Simulation summary

trigonal B₃PAsSb in P3m1 (at p = 8 GPa) was studied in vdW-DF-cx, where its theoretical lowest direct bandgap equals 1.714 eV. Within r2SCAN meta-GGA, Mg3ZnSi2O8 in Cm (+2% uniaxial strain along [001]) is found to have a theoretical lowest direct bandgap of 4.471 eV. Cd5Se3Te2 in Imm2 (+1.6% biaxial strain in the (010) plane) was studied in PBEsol+D3(BJ), where its theoretical lowest direct bandgap equals 0.336 eV. Measurements on CdSe0.6Te0.4 (hexagonal, P63mc) find a band gap of 1.55 eV (film, optical absorption). Within AM05, tetragonal ordered Ge₀.₇₅Si₀.₂₅ in P4̄m2 (under uniaxial strain of +1.5% in the [001] direction) is found to have a theoretical lowest direct bandgap of 0.582 eV. Within WC, ZrSiC2 in Cm is found to have a theoretical lowest direct bandgap of 0.403 eV. Within HISS, Li2TlGaTe4 in I-4 is found to have a theoretical lowest direct bandgap of 1.999 eV. Within HSEsol, monoclinic ordered Mg₀.₅Zn₀.₅O in C2/m (under uniaxial strain of -3% in the [010] direction) is found to have a theoretical lowest direct bandgap of 4.229 eV. When Mg0.5Zn0.5O (alloy, P63mc) is measured, the band gap is 4.5 eV (film). Within B1WC, rhombohedral ordered GaP₀.₈As₀.₂ in R3m is found to have a theoretical lowest direct bandgap of 2.267 eV. When GaP0.8As0.2 (alloy, F-43m) is measured, the smallest direct gap is 2.44 eV (polycrystal, 1e+17 carriers per cm³, 300 K, electroreflectance). tetragonal YSc₂InN₄ in P4mm ((001) in-plane biaxial strain of +1.5%) was studied in PBE0, where its theoretical lowest direct bandgap equals 2.198 eV. Within PBE0+SOC, trigonal LiInTe₂ in P3̄m1 (at p = 6 GPa) is found to have a theoretical lowest direct bandgap of 2.249 eV. In experiments on LiInTe2 (chalcopyrite, I-42d) at ambient pressure, the band gap is 1.46 eV. Within optPBE-vdW, trigonal ordered Ga₀.₅Al₀.₅As in P3m1 ((0001) in-plane biaxial strain of +1%) is found to have a theoretical lowest direct bandgap of 0.414 eV. Within GW (G₀W₀@r2SCAN), trigonal Mg₂Zn₄S₅Se in P3m1 is found to have a theoretical lowest direct bandgap of 3.221 eV. cubic LiTaOsSn in F4̄3m was studied in HSE06 hybrid DFT, where its theoretical lowest direct bandgap equals 2.178 eV. Within r2SCAN+D3(BJ)-ATM, monoclinic ordered YInSe₂.₅S₀.₅ in Cm (under uniaxial strain of -1.5% in the [001] direction) is found to have a theoretical lowest direct bandgap of 0.779 eV. orthorhombic SrLaAuSTe₂ in Cmcm was studied in PBE0, where its theoretical lowest direct bandgap equals 2.076 eV. rhombohedral CsSrP in R3̄m was studied in HSE06 hybrid DFT, where its theoretical lowest direct bandgap equals 0.978 eV. Within DFT (PBEsol), cubic Cs₂AgScBr₆ in Fm3̄m is found to have a theoretical lowest direct bandgap of 2.793 eV. Cu2GeS2Se in Imm2 (on the lattice of Cu2SiS2Se) was studied in HSE06 hybrid DFT, where its theoretical lowest direct bandgap equals 0.896 eV. rhombohedral ordered MgS₀.₈Se₀.₂ in R3m was studied in revPBE0, where its theoretical lowest direct bandgap equals 4.468 eV. Within mTASK, rhombohedral ordered Sr₀.₂₅Ca₀.₇₅S in R3̄m is found to have a theoretical lowest direct bandgap of 5.004 eV. Within GW (G₀W₀@r2SCAN), LiSn2I5 in C2 is found to have a theoretical lowest direct bandgap of 2.076 eV. Within DD-r2SCANH, monoclinic La₃Tl₃S₃TeSe₂ in Cm (strained +5.4% in shear between [100] and [010]) is found to have a theoretical lowest direct bandgap of 2.830 eV. Within r2SCANh, cubic HfO2 in Fm-3m is found to have a theoretical lowest direct bandgap of 5.167 eV. Measurements on HfO2 (phase not stated) find a smallest direct gap of 5.9 eV. Within DFT (PBEsol), monoclinic ordered AgAlSe₁.₅Te₀.₅ in C2 is found to have a theoretical lowest direct bandgap of 1.014 eV.